Calculated properties

Calculations on baddeleyite-type hafnium oxide (-1.2% biaxial strain in the (001) plane) with r2SCAN yield a cell parameter a of 5.032 angstrom, a unit-cell edge length b of 5.097 angstrom, a lattice parameter c of 5.326 angstrom, a ρ of 10.36 g/cm^3, a mean NN distance of 2.047 angstrom and a shortest bond length from Hf to its first coordination sphere of 2.013 angstrom. In the lab, HfO2 (P21/c) shows a = 5.116, b = 5.172, c = 5.295 Å (on the paper's own axes). In the lab, unstrained HfO2 (monoclinic, baddeleyite type, P21/c) shows a density of 10.108 g/cm³ (298 K, X-ray density).